Al5Hf2Ge in P-4m2, No. 115 by DFT-r2SCAN -> atomic volume 16.8 Å3/atom
PmTaBr8 in P4/mmm by r2SCAN+rVV10 -> atomic volume 37.2 Å3/atom
ThCoCl6 in C2/c, No. 15 by r2SCAN+U -> atomic volume 25.9 Å3/atom
mercury(II) fluoride in Cmce, No. 64 by DFT-r2SCAN -> atomic volume 14.2 Å3/atom [expt.: HgF2 (Fm-3m): volume 14.17 Å³/atom (diffraction)]
Cr2MoWC4 in R-3m, No. 166, spin-restricted by DFT-r2SCAN -> atomic volume 9.4 Å3/atom
AuIn2Bi in P-3m1 by r2SCAN+rVV10 -> atomic volume 26.0 Å3/atom
B19 IrW by DFT-r2SCAN -> atomic volume 14.9 Å3/atom [expt.: volume 14.78 Å³/atom (diffraction)]
antimony tritelluride in Pnma, No. 62, spin-restricted by r2SCAN+rVV10 -> atomic volume 33.7 Å3/atom [expt.: Sb2Te3 (R-3m): volume 31.24 Å³/atom (diffraction)]
ReTh2Te in R-3m, No. 166 by r2SCAN+rVV10 -> atomic volume 29.0 Å3/atom
Sc3S4 in Cmmm, No. 65 by DFT-r2SCAN -> atomic volume 19.9 Å3/atom
Hf3S5 in P-1, No. 2 by r2SCAN+rVV10 -> atomic volume 20.6 Å3/atom
SrTeF6 in P21/c by DFT-r2SCAN -> atomic volume 14.3 Å3/atom
Mo5Ni3Cl24 in P-31m, No. 162 by r2SCAN+U+rVV10 -> atomic volume 24.4 Å3/atom
BiPt2Sc5 in I4/mcm, No. 140 by DFT-r2SCAN -> atomic volume 21.6 Å3/atom
Au2TaF3 in C2/c by DFT-r2SCAN -> atomic volume 16.2 Å3/atom
Hf2B in C2/m, No. 12 by DFT-r2SCAN -> atomic volume 16.1 Å3/atom